Simulation summary

Cu2Ga2S3Se (C2) by PET-OMAD-S+D3(BJ) (machine-learned potential) (remark: without LO-TO splitting) -> top optical phonon 360 cm-1
L10 NiFe, +1.6% uniaxial strain along [001] by EAM (force field) (remark: without LO-TO splitting) -> top optical phonon 291 cm-1
InSbSTe2 (R3m) by DFT-LDA (remark: without LO-TO splitting) -> top optical phonon 213 cm-1
NaBiSe2 (P4/mmm, No. 123) by PET-OMat-S (machine-learned potential) (remark: without LO-TO splitting) -> top optical phonon 202 cm-1
NiV2 (Fm-3m, No. 225) by GGA-PBEsol (remark: without LO-TO splitting) -> top optical phonon 236 cm-1
Zr3Ge3N8 (Imm2, No. 44) by r2SCAN+D3(BJ)-ATM (remark: without LO-TO splitting) -> top optical phonon 882 cm-1
CdHgSSe (P3m1, No. 156), +2% biaxial strain in the (0001) plane by GGA-PBE (remark: without LO-TO splitting) -> top optical phonon 225 cm-1
Mg4Zn3O7 (R3m, No. 160) by rigid-ion Morse (force field) (remark: without LO-TO splitting) -> top optical phonon 722 cm-1
InGaAs2N4 (P3m1, No. 156) by r²SCAN (remark: without LO-TO splitting) -> top optical phonon 634 cm-1
zinc-blende GaAs (F-43m) by GGA-PBEsol (remark: without LO-TO splitting) -> top optical phonon 268 cm-1; vs lab value: highest zone-centre phonon = 267.5 cm⁻¹ (zone-centre TO phonon)
In2SeS (P-3m1, No. 164) by PET-OMAD-S+D3(BJ) (machine-learned potential) (remark: without LO-TO splitting) -> top optical phonon 287 cm-1
InGaP2 (P3m1, No. 156), -3% biaxial strain in the (0001) plane by GFN1-xTB (tight binding) (remark: without LO-TO splitting) -> top optical phonon 386 cm-1; vs lab value: unstrained InGaP2 (alloy, F-43m): highest zone-centre phonon = 372 cm⁻¹ (infrared transmission)
Ga5Al3P4As4 (P1, No. 1), on the lattice of In5Al3P4As4 by SevenNet-l3i5+D3(BJ) (machine-learned potential) (remark: without LO-TO splitting) -> top optical phonon 342 cm-1
B2 ScAl (Pm-3m), +4.5% biaxial strain in the (111) plane by PET-OMAD-S (machine-learned potential) (remark: without LO-TO splitting) -> top optical phonon 291 cm-1
LuScAlN3 (I4mm) by PET-OMat-S (machine-learned potential) (remark: without LO-TO splitting) -> top optical phonon 736 cm-1
3C-SiC, -1.5% uniaxial strain along [001], other dimensions held by SCAN (remark: without LO-TO splitting) -> top optical phonon 804 cm-1; vs lab value: unstrained SiC (3C (zinc blende), F-43m): highest zone-centre phonon = 797.5 cm⁻¹ (292 K, FTIR reflectance)
In4Sb3P (P-43m, No. 215) by PET-OMAD-S (machine-learned potential) (remark: without LO-TO splitting) -> top optical phonon 277 cm-1
Zn2ZrGeO6 (R3, No. 146) by rigid-ion Morse (force field) (remark: without LO-TO splitting) -> top optical phonon 879 cm-1
SnO2 (Fd-3m) by GGA-PBEsol (remark: without LO-TO splitting) -> top optical phonon 946 cm-1; vs lab value: SnO2 (rutile, P42/mnm): highest zone-centre phonon = 779.5 cm⁻¹ (powder, 80 K, Raman spectroscopy)
InP, +3% biaxial strain in the (001) plane, other dimensions held by GFN1-xTB (tight binding) (remark: without LO-TO splitting) -> top optical phonon 301 cm-1; vs lab value: unstrained InP (zincblende, F-43m): highest zone-centre phonon = 308.2 cm⁻¹ (4.2 K, quoted from earlier work)
SiSn (P63mc), +1% uniaxial strain along [1-100] by GGA-PBEsol (remark: without LO-TO splitting) -> top optical phonon 340 cm-1
zinc-blende AlP (F-43m, No. 216) by GFN1-xTB (tight binding) (remark: without LO-TO splitting) -> top optical phonon 369 cm-1; vs lab value: zone-centre TO phonon = 440 cm⁻¹ (300 K)
GeSi3 (R3m, No. 160), +1.5% biaxial strain in the (0001) plane, other dimensions held by SevenNet-l3i5 (machine-learned potential) (remark: without LO-TO splitting) -> top optical phonon 424 cm-1; vs lab value: Si0.75Ge0.25 (diamond-type random alloy, Fd-3m): highest zone-centre phonon = 502 cm⁻¹ (film, 300 K, Raman scattering)
2H-SiGe, +2.4% biaxial strain in the (11-20) plane, other dimensions held by PET-OMAD-S (machine-learned potential) (remark: without LO-TO splitting) -> top optical phonon 384 cm-1; vs lab value: Si0.5Ge0.5 (diamond-type random alloy, Fd-3m): highest zone-centre phonon = 490 cm⁻¹ (film, 300 K, Raman scattering)
alpha′-Ag3In (Pm-3m, No. 221), +3% uniaxial strain along [001] by MACE-MPA-0 (machine-learned potential) (remark: without LO-TO splitting) -> top optical phonon 132 cm-1
beta-brass (CuZn) (Pm-3m, No. 221) by optB86b-vdW (remark: without LO-TO splitting) -> top optical phonon 199 cm-1
B2 NiMn (Pm-3m), +2% biaxial strain in the (001) plane, other dimensions held by MEAM (force field) (remark: without LO-TO splitting) -> top optical phonon 294 cm-1
GeC (R-3m, No. 166), on the lattice of SiC by PET-OMAD-S (machine-learned potential) (remark: without LO-TO splitting) -> top optical phonon 1089 cm-1
InGaAlN3 (Cm, No. 8) by PET-OMat-S (machine-learned potential) (remark: without LO-TO splitting) -> top optical phonon 750 cm-1
YAlN2 (P4/mmm), on the lattice of YScN2 by MACE-MPA-0 (machine-learned potential) (remark: without LO-TO splitting) -> top optical phonon 499 cm-1
VCr2Sn (Fm-3m, No. 225) by SevenNet-0 (machine-learned potential) (remark: without LO-TO splitting) -> top optical phonon 199 cm-1
Cd3NiS4 (Amm2, No. 38) by PET-OMat-S (machine-learned potential) (remark: without LO-TO splitting) -> top optical phonon 296 cm-1